Calculated properties

| crystal | symmetry | functional | remark | formation energy from the elements [eV per atom] | expt. |
|---|---|---|---|---|---|
| Y₆Zn₃Si₂Ge | C2/m | WC | doubtful: it includes the strain energy of another functional's geometry | -0.55 | - |
| C14 Laves phase ScTc₂ | - | WC | doubtful: it includes the strain energy of another functional's geometry | -0.29 | - |
| HfPt₂S₆ | R3̄ | vdW-DF3-opt1 | - | -0.85 | - |
| HfZr₄C₅ | I4/mmm | r2SCAN meta-GGA | - | -1.08 | - |
| KIrS₂ | P3̄m1 | HSE06 hybrid DFT | - | -0.88 | - |
| LaScNi2Sn2 | P-3m1 | HSE06 hybrid DFT | - | -0.76 | - |
| Fe2Co3Pd3 | P3m1 | DFT (PBEsol) | - | 0.08 | - |
| Lu₂C₃N₆ | R32 | PET-OMAD-S (machine-learned potential) | - | -0.61 | - |
| Cs₄IrSO₃ | Cm | DFT (PBEsol) | - | -1.10 | - |
| NbMn₂S₆ | C2/m | r2SCAN+rVV10 | doubtful: it includes the strain energy of another functional's geometry | -0.99 | - |
| La₂YSb₂ | P4/mbm | optPBE-vdW | doubtful: it includes the strain energy of another functional's geometry | -1.04 | - |
| HP-LaPdSn | - | r2SCAN+SOC | - | -0.99 | - |
| Hf₄NbC₂N₃ | I4mm | r2SCAN+SOC | doubtful: it includes the strain energy of another functional's geometry | -1.51 | - |
| InGa₃Al₂Te₆ | Cm | SevenNet-l3i5+D3(BJ) (machine-learned potential) | - | -0.31 | - |
| Ga₂Al₃Sb₂P₃ | Cm | DFT (PBEsol) | - | -0.32 | - |
| HfMoSi₄ | P4/mmm | TM | - | -0.61 | - |
| Cu₂In₂TeS₃ | C2 | optPBE-vdW | - | -0.48 | - |
| MoCrAs4 | Cm | DFT-LDA | doubtful: it includes the strain energy of another functional's geometry | -0.24 | - |
| NbAuAl | P63/mmc | HSE06 hybrid DFT | doubtful: it includes the strain energy of another functional's geometry | -0.33 | - |
| MgHfNiZn | F-43m | vdW-DF-cx | doubtful: it includes the strain energy of another functional's geometry | -0.24 | - |
| Ga2SSeTe | Cm | r2SCAN+D3(BJ)-ATM+SOC | doubtful: it includes the strain energy of another functional's geometry | -0.61 | - |
| Ca₂Pd₃Sn₂ | R3m | HSE06 hybrid DFT | - | -0.80 | - |
| TaV3Ga2C2 | P3m1 | TM | doubtful: it includes the strain energy of another functional's geometry | -0.60 | - |
| MnCo₂Sn | P4/mmm | HSE06 hybrid DFT | doubtful: it includes the strain energy of another functional's geometry | -0.06 | MnCo2Sn (Fm-3m): formation enthalpy = -62.5 kJ/mol (give or take 0.029, at 298 K, by direct synthesis calorimetry) |
| RbK₃C₄O₄ | Amm2 | HSE06 hybrid DFT | - | -0.85 | - |
| MgY₄Zn₂Al | R3̄m | r2SCAN meta-GGA | - | -0.33 | - |
| AlMg₂SbO₆ | R3 | r2SCAN meta-GGA | - | -2.59 | - |
| Nb3Al2C | P4132 | MACE-MPA-0 (machine-learned potential) | - | -0.50 | - |
| CaMgV4O10 | Amm2 | r2SCAN+D3(BJ) | - | -2.77 | - |
| Pd2AgCu3 | P4/mmm | HSE06 hybrid DFT | doubtful: it includes the strain energy of another functional's geometry | -0.15 | - |
| Ba₂CN₂Br₂ | C2/m | PET-MAD-S 1.6 (machine-learned potential) | - | -1.76 | - |
| BaSr₃Pt₈Ge₂Sb₆ | Fmm2 | DFT (PBEsol) | - | -0.79 | - |